Calculated properties

Formula & Symmetry & System & measured & Functional & Remark & Result \\
\hline
Sr2MgMoO6 & P-1 & Se substituting for O (site 1 of 3), 1 in 18 & undoped Sr2MgMoO6 (P-1): optical gap 2.7 eV (at room temperature, from the onset of optical absorption) & r2SCAN meta-GGA & - & calculated widest gap near the Fermi level 1.845 eV; calculated gap between filled and empty levels 1.845 eV \\
ordered Mg0.375Cd0.25Zn0.375S & #6 & - & - & HSE06 hybrid DFT & - & calculated widest gap near the Fermi level 2.950 eV; calculated gap between filled and empty levels 2.950 eV \\
Nb3Te5 & #1 & neutral V(Te) defect (site 8 of 10), 32-atom cell & - & HISS & doubtful & calculated widest gap near the Fermi level 0.284 eV; calculated gap between filled and empty levels 0.284 eV \\
HfGeSi2O8 & #35 & N(O) defect (next to 1 Ge, 1 Hf and 1 Si), 1 in 16 & - & HSE06 hybrid DFT & - & calculated widest gap near the Fermi level 2.572 eV; calculated gap between filled and empty levels 2.572 eV; net spin moment of the cell 1 μB; largest spin moment on one atom 0.662 μB \\
MgAl2O4 & I41/amd & Te substituting for Al, 1 in 8 & - & HSEsol & - & calculated widest gap near the Fermi level 1.621 eV; calculated gap between filled and empty levels 1.621 eV; net spin moment of the cell 1 μB; largest spin moment on one atom 0.504 μB \\
In2Ga5P2As5 & #44 & neutral P(As) defect (site 4 of 5), 28-atom cell & - & DD-r2SCANH & - & calculated widest gap near the Fermi level 1.259 eV; calculated gap between filled and empty levels 1.259 eV \\
zircon-type ScVO4 & I41/amd & - & optical gap 3.49 eV (77 K, lowest band of the luminescence excitation spectrum) & r2SCANh & - & calculated widest gap near the Fermi level 3.929 eV; calculated gap between filled and empty levels 3.929 eV \\
monoclinic MgWO4 & - & Bi(W) defect, 1 in 8 & undoped MgWO4 (wolframite, P2/c): band gap 4.06 eV (direct, optical absorption) & DFT (PBEsol) & - & calculated widest gap near the Fermi level 2.402 eV; calculated gap between filled and empty levels 0.000 eV \\